Simulation summary

Al4Ga3PAs6 in Cm, -2% equibiaxial strain in (100)
functional: GFN1-xTB (tight binding)
volume: 21.9 Å³/atom

TiCoNiSi6 in P3m1, -1% uniaxial strain along [1-100]
functional: DFT (PBEsol)
energy relative to the unstrained cell: 0.576 meV/atom
uniaxial stress, positive in tension: -1.469 GPa

rock-salt LaAs in Fm-3m
functional: BLYP
volume: 31.3 Å³/atom
lab value: volume 28.72 Å³/atom (diffraction)

Sn4Pd5Eu2 in Cmce
functional: PBE+U
largest spin moment on one atom: 6.750 μB

hcp Cu, +0.8% equibiaxial strain in (0001)
functional: PBE+D3(BJ)
remark: doubtful
mean in-plane stress, positive in tension: 3.000 GPa

Na3Hg in Fm-3m, at 4.5 GPa
functional: DFT-LDA
volume: 20.7 Å³/atom

h-BN, uniaxially strained by +3% along [11-20]
functional: HSE06@PBE
computed band gap: 4.66 eV
lab value: unstrained BN (hexagonal, P63/mmc): band gap 6.0 eV

wurtzite AlN, under biaxial strain of +1% in the (10-10) plane, other dimensions fixed
functional: revPBE+D3(BJ)
mean electron effective mass: 0.32 m_e

MoVTaO8 in Cm, under 2.5 GPa
functional: DFT (PBEsol)
hole mass (harmonic mean over directions): 2.204 m_e

BiSb5Te6 in P3m1, -0.5% uniaxial strain along [11-20]
functional: PBE+D3(BJ)
lattice constant a: 4.315 Å
lattice constant c: 23.46 Å
density: 6.972 g/cm³
mean distance to the nearest neighbour: 3.030 Å
shortest distance from Te to its first shell of neighbours: 3.007 Å
longest distance from Te to its first shell of neighbours: 3.385 Å

B1 TaC
functional: DFT (PBEsol)
lattice constant a: 4.443 Å
density: 14.61 g/cm³
mean distance to the nearest neighbour: 2.222 Å
shortest distance from C to its first shell of neighbours: 2.222 Å
longest distance from C to its first shell of neighbours: 2.222 Å
lab value: a = 4.455 Å (rock-salt (B1), most probable value of several determinations), density 14.5 g/cm³ (NaCl type, X-ray density)

Zr2CaSrO6 in Cmmm
functional: DFT (PBEsol)
computed band gap: 3.22 eV